compound & space group & experiment & method & result \\
\hline
K2FCl & R-3m & - & SevenNet-0 (machine-learned potential) & shear modulus (VRH average) 10.42 GPa; Hill-averaged Young's modulus 26.65 GPa; C11 32.39 GPa; C12 14.60 GPa; C13 14.06 GPa; C33 31.14 GPa \\
AuIn2Pd2Sb & R-3m & - & PET-OMAD-S (machine-learned potential) & shear modulus (VRH average) 23.18 GPa; Hill-averaged Young's modulus 64.69 GPa; C11 144.2 GPa; C12 96.07 GPa; C13 82.93 GPa; C33 120.8 GPa \\
K₂YO₆I & No. 225 & - & rVV10 & shear modulus (VRH average) 74.70 GPa; Hill-averaged Young's modulus 184.8 GPa; C11 256.9 GPa; C12 46.98 GPa; C44 59.32 GPa \\
aluminium diboride (AlB₂) & No. 191 & Young's modulus 412 GPa & PET-OMAD-S (machine-learned potential) & shear modulus (VRH average) 104.8 GPa; Hill-averaged Young's modulus 264.5 GPa; C11 564.4 GPa; C12 97.28 GPa; C13 -0.44 GPa; C33 394.0 GPa \\
Sc₂AuAl₃ & No. 166 & - & MACE-MPA-0 (machine-learned potential) & shear modulus (VRH average) 66.05 GPa; Hill-averaged Young's modulus 164.8 GPa; C11 191.9 GPa; C12 63.13 GPa; C13 64.69 GPa; C33 212.4 GPa \\
NaLiMgS₂ & No. 156 & - & DFT (PBEsol) & shear modulus (VRH average) 22.24 GPa; Hill-averaged Young's modulus 55.88 GPa; C11 79.04 GPa; C12 31.52 GPa; C13 20.22 GPa \\
Cd3HgZn2Te5Se & Cm & - & PET-OMat-S (machine-learned potential) & shear modulus (VRH average) 16.17 GPa; Hill-averaged Young's modulus 42.41 GPa; highest phonon frequency at q = 0 for the cell used in the calculation 182.4 cm-1; mixing energy relative to Cd₃HgZn₂Te₆ and Cd₃HgZn₂Se₆ in the Cm structure 6.217 meV/atom; Poisson's ratio (Voigt–Reuss–Hill average) 0.311; polycrystalline longitudinal sound velocity 3.187 km s⁻¹ \\
MgSc₂Zn & No. 99 & - & MACE-MPA-0 (machine-learned potential) & shear modulus (VRH average) 29.84 GPa; Hill-averaged Young's modulus 74.76 GPa; C11 92.47 GPa; C12 16.10 GPa; C13 42.60 GPa; C33 65.98 GPa \\
Ba6SrCa2Zn3 & Cmm2 & - & PET-OMAD-S (machine-learned potential) & shear modulus (VRH average) 10.14 GPa; Hill-averaged Young's modulus 24.30 GPa; highest phonon frequency at q = 0 for the cell used in the calculation 137.3 cm-1; mixing energy relative to Ba₂SrZn and Ba₂CaZn in the P4mm structure 1.776 meV/atom; Poisson's ratio (Voigt–Reuss–Hill average) 0.199; polycrystalline longitudinal sound velocity 2.576 km s⁻¹ \\
BaNiBiO₆ & No. 149 & - & MACE-MPA-0 (machine-learned potential) & shear modulus (VRH average) 30.81 GPa; Hill-averaged Young's modulus 82.00 GPa; C11 149.2 GPa; C12 79.49 GPa; C13 51.18 GPa; C33 96.05 GPa \\
InAlSe₂ & No. 15 & - & PET-MAD-S 1.6 (machine-learned potential) & shear modulus (VRH average) 8.56 GPa; Hill-averaged Young's modulus 22.61 GPa; Poisson's ratio (Voigt–Reuss–Hill average) 0.321; polycrystalline longitudinal sound velocity 2.661 km s⁻¹; aggregate shear-wave velocity VS 1.367 km s⁻¹; θD^el 151.6 K \\
MgCd2ZnTe4 & I-4 & - & PET-MAD-S 1.6 (machine-learned potential) & shear modulus (VRH average) 15.72 GPa; Hill-averaged Young's modulus 41.67 GPa; C11 52.62 GPa; C12 33.30 GPa; C13 33.37 GPa; C33 52.76 GPa \\
copper monoxide (CuO) & No. 131 & CuO (C2/c): shear modulus 47 GPa (polycrystal, measured elastic data extrapolated to full density), Young's modulus 125 GPa (polycrystal, measured elastic data extrapolated to full density) & PET-OMAD-S (machine-learned potential) & shear modulus (VRH average) 17.06 GPa; Hill-averaged Young's modulus 49.32 GPa; C11 198.9 GPa; C12 79.14 GPa; C13 139.6 GPa; C33 339.0 GPa \\
ReNi8 & I4/mmm & - & MACE-MPA-0 (machine-learned potential) & shear modulus (VRH average) 107.7 GPa; Hill-averaged Young's modulus 279.4 GPa; C11 391.2 GPa; C12 105.6 GPa; C13 183.7 GPa; C33 340.9 GPa \\
ScHfNi & No. 129 & - & PET-OMat-S (machine-learned potential) & shear modulus (VRH average) 34.21 GPa; Hill-averaged Young's modulus 91.43 GPa; C11 132.7 GPa; C12 63.47 GPa; C13 72.44 GPa; C33 162.6 GPa \\
Ca₂PBr & No. 166 & - & PET-OMAD-S (machine-learned potential) & shear modulus (VRH average) 23.12 GPa; Hill-averaged Young's modulus 57.26 GPa; C11 77.61 GPa; C12 22.45 GPa; C13 18.68 GPa; C33 57.20 GPa \\